First-principles data

Q: What does DFT-HSE06 give for Li2SiSe3 (Cc)?
A: The theoretical minimum direct band gap is 3.617 eV.

Task: estimate the r²SCAN+rVV10 result for SnZnS2 (P63mc).
Answer: theoretical minimum direct band gap 1.553 eV

Experimentally, unstrained ZnSnO3 (R-3) has an optical gap of 3.7 eV (at an unstated temperature, by optical absorption).
Task: estimate the DFT-HSE06 result for ZnSnO3 (R32) (on the lattice of ZnPbO3).
Answer: theoretical minimum direct band gap 2.783 eV

Task: estimate the TASK result for SrF2 (No. 129).
Answer: theoretical minimum direct band gap 10.13 eV

Q: What does TASK give for Ba3SSe2 (No. 164) (ε_biax = +1% in the (11-20) plane)?
A: The theoretical minimum direct band gap is 3.634 eV.

Task: estimate the r²SCAN+D3(BJ) result for C14H12O8S4 (No. 2) (under uniaxial strain of +3.6% in the [100] direction).
Answer: theoretical minimum direct band gap 1.003 eV

Q: What does DD-r²SCANH give for C4H3BrN2 (P21/c) (at 3 GPa)?
A: The theoretical minimum direct band gap is 5.452 eV.

Task: estimate the r²SCAN+rVV10 result for La4SnPbO10 (No. 10) (under uniaxial strain of +3% in the [010] direction).
Answer: theoretical minimum direct band gap 1.570 eV

Q: What does mTASK give for C6H14N8NiO2 (P21/c) (at 8 GPa)?
A: The theoretical minimum direct band gap is 1.849 eV.

Q: What does evGW0@PBEsol give for Li8ZrSnO8 (Amm2)?
A: The theoretical minimum direct band gap is 5.903 eV.

Task: estimate the DFT-PBEsol result for double perovskite Ba2YSbO6.
Answer: theoretical minimum direct band gap 3.988 eV

Task: estimate the TM result for C10H8N2S (No. 2) (under 1.5 GPa pressure).
Answer: theoretical minimum direct band gap 3.199 eV

Task: estimate the TASK result for Pb3Nb2O8 (No. 166).
Answer: theoretical minimum direct band gap 4.637 eV

Task: estimate the OFR2 result for PbGe2F6 (No. 12).
Answer: theoretical minimum direct band gap 3.515 eV

Task: estimate the DFT-HSE06 result for SrAg2F8 (No. 97).
Answer: theoretical minimum direct band gap 3.898 eV and median optical transition energy 6.579 eV

Experimentally, Ne (solid, Fm-3m) has a band gap of 21.4 eV (single crystal).
Q: What does LDA (VWN) give for Ne (P63/mmc)?
A: The theoretical minimum direct band gap is 11.59 eV.